Simulation summary

| Compound | Space group | experimental value | Theory | Result |
|---|---|---|---|---|
| PbZnBP2O9 | P-1 | - | r2SCAN meta-GGA | field gradient Vzz (B) 0.39 ×10²¹ V/m²; field gradient's asymmetry (B) 0.68; quadrupole coupling size (B) 0.386 MHz; highest NQR line (B) 0.208 MHz |
| 2H-InCuO2 | - | InCuO2 (R-3m): volume 13.60 Å³/atom (diffraction) | r2SCAN meta-GGA | volume 13.7 Å³ per atom |
| NpAc2K2S6 | C2/m, #12 | - | r²SCAN+rVV10 | electrons per atom (filled shells, Np 5f) 3.9; band centre from the valence band top (filled shells, Np 5f) -0.64 eV; electrons per atom (filled shells, S 3p) 4.7; band centre from the valence band top (filled shells, S 3p) -1.67 eV |
| AlGaZn3Se6 | R3, #146 | - | r²SCAN + spin-orbit coupling | valence spin splitting 16 meV; valence spin splitting coefficient α 0.28 eV Å; conduction spin splitting 0.00 meV |